Simulation summary

Sn2Zn2AsP3 (C2) by r2SCAN meta-GGA → a-axis lattice thermal conductivity at room temperature (r2SCAN, phonon BTE) 26.08 W/(m·K), BTE-calculated b-direction phonon thermal conductivity κph at room temperature in r2SCAN 24.44 W/(m·K), lattice thermal conductivity along the c axis at room temperature (BTE, r2SCAN) 25.60 W/(m·K), MFP below which phonons contribute 50% of κ_lat at room temperature (r²SCAN, BTE) 502.6 nm, isotopically pure average lattice thermal conductivity at room temperature (r2SCAN, BTE) 27.13 W/(m·K), 4ph scattering rate Γ_4ph normalised by the total rate for heat-carrying modes at room temperature (BTE with r2SCAN force constants) 10.0 %; vs measured: ZnSnP1.5As0.5 (alloy, I-42d): thermal conductivity 2.2 W/(m K) (300 K, flash thermal diffusivity)
CdAg2GeTe4 (I-4) by AMSET without the carriers' screening of phonons (r2SCAN's bands fitted to HSE06's, with spin-orbit coupling) → Seebeck coefficient calculated with AMSET at 600 K and a hole concentration of 10¹⁹ cm⁻³ 358 uV/K, polar optical phonon scattering rate of holes in the pure crystal at 600 K 47.8 per ps, POP share of the total hole scattering rate at 600 K (pure crystal) 86 %, electrical conductivity σ computed with AMSET for 10¹⁹ cm⁻³ hole doping at 600 K 78 S/cm
VZn2BiO6 (P-1) by derived from AMSET without the carriers' screening of phonons (r2SCAN's bands fitted to HSE06's, with spin-orbit coupling), and from the phonons' Boltzmann equation (r2SCAN) → dimensionless figure of merit at 600 K, optimised over electron concentration, with the phonon thermal conductivity scaled from 300 K 0.101
MgZn2-type Fe2Sc by r2SCAN meta-GGA → volume 14.6 Å^3/atom; vs measured: Fe2Sc (Fd-3m): volume 14.53 Å³/atom (diffraction)